Calculations on NbMo [Cmmm] (+3% biaxial strain in the (100) plane) with DFT (PBEsol) yield an atomic volume of 16.9 Å^3/atom.
With PET-OMAD-S (machine-learned potential), we obtain for ZrSi4Ge5 [I-4m2] a formation energy per atom of 0.13 eV per atom.
With DFT (LDA), we obtain for MgCuO2 [P4mm] (on the lattice of MgSnO2) (remark: doubtful) a density of electronic states g(E) within roughly 0.4 eV on either side of the Fermi level of 0.337 states/eV per atom.
With DFT (PBE), we obtain for ordered Ba0.5Sr0.5TiO3 [Fm-3m] (-0.5% uniaxial strain along [110]) an atomic volume of 12.6 Å^3/atom.
Calculations on SnTiSi2O8 [Pmmm] with DFT (PBE) (remark: without LO-TO splitting) yield a highest phonon wavenumber at q = 0 (without LO–TO splitting) of 868 cm^-1.
With HSE06@PBE, we obtain for ordered Ge1.5Si1.5N4 [Cc] (-1.2% biaxial strain in the (001) plane) a calculated energy band gap of 4.93 eV.
Calculations on In2VPO8 [Amm2] (+3.6% biaxial strain in the (001) plane, other dimensions held) with DFT (r2SCAN) (remark: doubtful) yield a directional harmonic mean hole mass ⟨1/m_h*⟩⁻¹ of 1.784 m_e.
Calculations on CaZnGeBi2 [P-6m2] with LAK yield a calculated energy band gap of 0.00 eV.
With DFT (PBE), we obtain for CoNi4Cu5 [P-6m2] (-2.25% biaxial strain in the (0001) plane) (remark: doubtful) a density of electronic states g(E) within roughly 0.2 eV on either side of the Fermi level of 1.075 states/eV per atom, an E(ε) − E(0) of 14.39 meV per atom and an avg. in-plane stress (+ = tension) of -9.669 GPa.
With DFT (PBEsol), we obtain for ThRu2 [Fd-3m] a calculated energy band gap of 0.00 eV. As measured, it has a band gap of 0 eV (a metal, no gap).
Calculations on Hf4C3N [Cmmm] with DFT (PBEsol) yield a lattice parameter a of 6.477 Å, a b-axis lattice constant of 9.156 Å, a c-axis lattice parameter of 3.238 Å, a density of 13.21 g/cm³, a ⟨d_NN⟩ of 2.286 Å and a shortest Hf nearest-neighbour distance of 2.282 Å.
With PET-OMat-S (machine-learned potential), we obtain for Ti6GaPb [P-6m2] a formation energy per atom of -0.17 eV per atom.
With PET-OMAD-S (machine-learned potential), we obtain for InGa4YN6 [Cm] a G_Hill of 63.28 GPa, a modulus of elasticity (Hill average) of 166.7 GPa, a Voigt-Reuss-Hill Poisson ratio ν_VRH of 0.317, a longitudinal acoustic velocity (polycrystalline average) of 6.254 km/s, a polycrystalline transverse sound velocity of 3.237 km/s and a Debye temperature from elastic constants of 459.0 K.
Calculations on ordered Si0.5Ge0.5 [P3m1] with DFT (PBEsol) (remark: doubtful: the gap is so narrow that the bands may be inverted) yield an average electron effective mass of 0.25 m_e.
With DFT (PBE), we obtain for BaZnSe2 [R-3m] (at 6 GPa) a lattice parameter a of 4.130 Å, a c-axis lattice parameter of 20.05 Å, a density of 6.066 g/cm³, a ⟨d_NN⟩ of 2.821 Å and an average nearest-neighbor distance at the 6-coordinate Zn site of 2.715 Å.
Calculations on In3Al3As2Sb4 [Cm] with DFT (PBE) yield a calculated energy band gap of 0.00 eV.
With DFT (PBE), we obtain for Ca2FeSbO6 [P2_1/m] (+4.5% biaxial strain in the (100) plane) (remark: not the ground state) a maximum local spin moment of 3.934 μ_B, an E(ε) − E(0) of 33.46 meV per atom and an avg. in-plane stress (+ = tension) of 9.736 GPa.
Calculations on Ga7AsSb6 [R3m] with DFT (r2SCAN) yield a formation energy per atom of -0.25 eV per atom.
Calculations on FeSb2 [Pnnm] with DFT (PBEsol) yield a density of 8.574 g/cm³, a ⟨d_NN⟩ of 2.528 Å, a lattice parameter a of 5.774 Å, a b-axis lattice constant of 6.432 Å, a c-axis lattice parameter of 3.123 Å and an average nearest-neighbor distance at the 6-coordinate Fe site of 2.543 Å. Experimentally, it has a density of 8.154 g/cm³ (loellingite, 298 K) and a = 5.833, b = 6.538, c = 3.197 Å (diffraction, on the paper's own axes).
With rev-vdW-DF2, we obtain for ordered WSe0.25Te1.75 [P3m1] (+1% biaxial strain in the (0001) plane) an E(ε) − E(0) of 2.387 meV per atom and an avg. in-plane stress (+ = tension) of 1.556 GPa.
Calculations on ordered W0.5Mo0.5C [Pmm2] with DFT (PBEsol) yield a density of 12.30 g/cm³, a ⟨d_NN⟩ of 2.185 Å, a lattice parameter a of 2.820 Å, a b-axis lattice constant of 2.898 Å, a c-axis lattice parameter of 5.017 Å and an average nearest-neighbor distance at the 6-coordinate Mo site of 2.190 Å.
With hybrid DFT (HSE06), we obtain for MgSiN2 [P3m1] (+1.5% biaxial strain in the (0001) plane) a calculated energy band gap of 2.56 eV. Measurements on unstrained MgSiN2 (Pna21) find a band gap of 5.6 eV (X-ray emission and absorption).
Calculations on rock-salt MgS with PET-OMAD-S (machine-learned potential) (remark: without LO-TO splitting) yield a highest phonon wavenumber at q = 0 (without LO–TO splitting) of 250 cm^-1. Measurements on it find a highest zone-centre phonon of 240 cm⁻¹ (infrared spectroscopy).
With PBE0@PBE, we obtain for In3Al2BN6 [P31m] (+1% uniaxial strain along [0001], other dimensions held) a calculated lowest direct bandgap of 2.376 eV.